With LDA, we obtain for KAgBr2 (space group Pmmm) (3 + 3 superlattice) an average volume per atom of 26.9 Å3/atom. With r2SCAN, we obtain for HfCu (space group P4/nmm) an average volume per atom of 16.7 Å3/atom. With PBEsol, we obtain for ordered Hf0.5Zr0.5NiAuAl (space group P3m1) (1 + 1 superlattice) a calculated bandgap of 0.00 eV. Calculations on TiIr (space group P4/mmm) with TPSS yield a formation energy from the elements of -0.85 eV per atom. With SevenNet-0 (machine-learned potential), we obtain for LuScCu2Si2 (space group P-3m1) (1 + 1 superlattice) an average volume per atom of 16.7 Å3/atom. Calculations on U2CuNiP4 (space group P-4m2) (1 + 1 superlattice) with PBEsol yield a density of states N(E) averaged over approximately EF ± 0.4 eV of 1.301 states/eV per atom, a spin polarization P close to the Fermi level of 62.38 % and a maximum atom-resolved spin moment of 1.366 Bohr magnetons. With MACE-MPA-0 (machine-learned potential), we obtain for NbMo2Ru3 (space group P-6m2) a formation energy from the elements of 0.07 eV per atom. Calculations on BaCaMg4Sb4 (space group Cmmm) (1 + 1 superlattice) with HSE06 yield a formation energy from the elements of -0.76 eV per atom. With HSE06, we obtain for ordered K0.5Rb0.5GdSeS (space group Pm) (2 + 2 superlattice) (remark: doubtful: the k-points may have missed a band edge, or a crossing of bands) a calculated bandgap of 2.61 eV. With HSE06, we obtain for HfInN2 (space group P4/nmm) (4 + 4 superlattice) (remark: doubtful: it includes the strain energy of another functional's geometry) a formation energy from the elements of -0.70 eV per atom. With BEEF-vdW, we obtain for CoPdNi2 (space group R-3m) a formation energy from the elements of 0.06 eV per atom. With PBEsol, we obtain for Mo2RhCu5 (space group Amm2) a formation energy from the elements of 0.25 eV per atom. With r2SCAN, we obtain for Ti6TeS (space group Amm2) (1 + 1 superlattice) an average volume per atom of 16.8 Å3/atom. Calculations on BaSrSe4Te2 (space group P21) (2 + 2 superlattice) with r2SCAN yield an effective mass of electrons of 0.77 m_e. Calculations on Ta (space group Im-3m) with rSCAN yield an average volume per atom of 18.1 Å3/atom. Measurements on Ta (Im-3m) find a volume of 18.01 Å³/atom (diffraction). Calculations on ordered Sn0.5Ge0.5S0.25Se0.75 (space group Pm) (2 + 2 superlattice) with r2SCAN+rVV10 yield an effective mass of electrons of 0.38 m_e.